Simulation summary

FeO4Pr (C2/c) by r²SCAN => formation energy -2.2 eV per atom
BS (C2/m) by HSE06+D3 => volume 14 Å³ per atom
BiK6Sr (P4/nmm) by r²SCAN => theoretical band gap 0.0 eV
InMoO3 (R-3), temperature: 300 by Boltzmann equation in r²SCAN+U => mean width of the phonons, as a share of their frequency, at 300 K by the Boltzmann equation in r2SCAN+U 1.42 %, share of the lattice thermal conductivity that is tunnelling between modes at 300 K by the Boltzmann equation in r2SCAN+U 1.43 %
Ca2O8Pt3 (R-3m), temperature: 300 by Boltzmann equation in PET-MAD, on a structure that the potential relaxed and DFT didn't => share of the lattice thermal conductivity that is tunnelling between modes at 300 K by the Boltzmann equation in a learned potential 1.15 %, share of the heat-carrying phonons' scattering that is by four-phonon collisions at 300 K by the Boltzmann equation in a learned potential 3.2 %, free path beyond which half of the heat is carried at 300 K by the Boltzmann equation in a learned potential 103.3 nm, lattice thermal conductivity along a at 300 K by the Boltzmann equation in a learned potential 26.04 W/(m K), lattice thermal conductivity along b at 300 K by the Boltzmann equation in a learned potential 26.04 W/(m K), lattice thermal conductivity along c at 300 K by the Boltzmann equation in a learned potential 13.40 W/(m K)
Re6RuPt (P-6m2) by r²SCAN => bulk modulus 365 GPa
Mn5Sn7 (I4mm) by r²SCAN => formation energy 0.0 eV per atom
diaspore (AlHO2) (Pnma) by r²SCAN => formation energy -2.5 eV per atom; vs measured: formation enthalpy -1000 kJ/mol (evaluated fit to measured solubilities and phase equilibria)
Ga4SSe3 (P63/mmc) by r²SCAN+rVV10 => shear modulus 20 GPa, Young's modulus 50 GPa
rock-salt PbSe (Fm-3m), (311) surface by r²SCAN+rVV10 => surface energy 0.5 J/m²
Fe4GeSiV2 (Pmmm) by r²SCAN => volume 12 Å³ per atom
Cs2WSe2S2 (Pnma), temperature: 300 by r²SCAN => lattice thermal conductivity in its best direction at 300 K by the Boltzmann equation in r2SCAN 0.28 W/(m K), mean lattice thermal conductivity with one isotope of each element at 300 K by the Boltzmann equation in r2SCAN 0.24 W/(m K), share of the heat-carrying phonons' scattering that is by four-phonon collisions at 300 K by the Boltzmann equation in r2SCAN 22.8 %, free path beyond which half of the heat is carried at 300 K by the Boltzmann equation in r2SCAN 6.3 nm, lattice thermal conductivity along a at 300 K by the Boltzmann equation in r2SCAN 0.22 W/(m K), lattice thermal conductivity along b at 300 K by the Boltzmann equation in r2SCAN 0.28 W/(m K)